[rVV10] ReB2-type RuB2: calculated band gap = 0.00 eV [experiment: RuB2 (orthorhombic layered, puckered boron honeycomb, Pmmn): band gap = 0 eV (metallic, no gap)]
[HSE06 hybrid DFT] hexagonal La2GaSn2Ge (space group No. 187): calculated band gap = 0.00 eV
[HSE06 hybrid DFT] wurtzite MgTe, ε_biax = -0.75% in the (0001) plane: calculated band gap = 3.32 eV [experiment: unstrained MgTe (β, wurtzite, P63mc): band gap = 3.49 eV (direct)]
[GLLB-SC] trigonal Cd6SSe2Te3 (space group No. 156): calculated band gap = 0.67 eV